First-principles data

Formula & Space group & observed & Functional & Compression modulus [GPa] \\
\hline
MoWReO9 & P2/m & - & MACE-MPA-0 (machine-learned potential) & 157 \\
In3PSb2 & P3m1 & - & PBEsol & 48 \\
Fe6LiSi2Ge2 & R3m & - & PET-OMat-S (machine-learned potential) & 145 \\
GaAl3PSb3 & Cm & - & PET-MAD-S 1.6 (machine-learned potential) & 56 \\
Pd2CoRuSi8 & R-3m & - & PET-OMat-S (machine-learned potential) & 145 \\
Nb3Ta & Fm-3m & - & PBE & 177 \\
ZnCuSe2 & R3m & - & SevenNet-0 (machine-learned potential) & 60 \\
Zr6CO & P312 & - & MACE-MPA-0 (machine-learned potential) & 125 \\
In2TeS2 & Imm2 & - & PET-OMAD-S (machine-learned potential) & 24 \\
MoTi3N2 & Imm2 & - & PET-OMat-S (machine-learned potential) & 179 \\
Al3BP4 & P-43m & - & revPBE+D3 & 100 \\
TiAg2BaS4 & I222 & - & LDA & 52 \\
GaInO3 & R3c & - & PBEsol & 176 \\
Sn2Ge3Si7 & Cm & - & SevenNet-l3i5 (machine-learned potential) & 64 \\
Zn2MgSiO5 & P4/nmm & - & rigid-ion Morse (force field) & 153 \\
InAlO3 & Imma & - & SevenNet-0 (machine-learned potential) & 177 \\
cubic perovskite CaSnO3 & Pm-3m & CaSnO3 (Pnma): bulk modulus = 163 GPa (high-pressure diffraction) & SevenNet-0 (machine-learned potential) & 151 \\
Ti4CN3 & Pm-3m & - & PET-OMAD-S (machine-learned potential) & 280 \\
copper gallium sulfide & P3m1 & CuGaS2 (I-42d): bulk modulus = 96 GPa & SevenNet-0 (machine-learned potential) & 65 \\
Ti3TaSi4 & Pmmm & - & PET-MAD-S 1.6 (machine-learned potential) & 139 \\
TaZrC2 & P4/mmm & - & r2SCAN+D3(BJ)-ATM & 287 \\
Cd4SeS2Te & Pm & - & PBE & 46 \\
Ni3Co6V2Ta & R-3m & - & SevenNet-0 (machine-learned potential) & 222 \\
ZnSc2N2F2 & F-43m & - & PBE & 98 \\
W4SeTe7 & Pm & - & r2SCAN+rVV10 & 41 \\
Cd4Te3S & P-43m & - & PBEsol+D3(BJ) & 48 \\
PbCdPt & P4/nmm & - & PBE & 72 \\
FeCoB2 & Pmn21 & - & PET-OMat-S (machine-learned potential) & 275 \\
Si6Sn5Ge & P31m & - & PET-OMat-S (machine-learned potential) & 55 \\
Ru2CoSi6 & Immm & - & PET-OMat-S (machine-learned potential) & 167 \\
silicon-I & - & bulk modulus = 100 GPa (single crystal, 298 K, from single-crystal elastic constants) & LDA & 97 \\
Zn6CdO7 & C2/m & - & MACE-MPA-0 (machine-learned potential) & 160 \\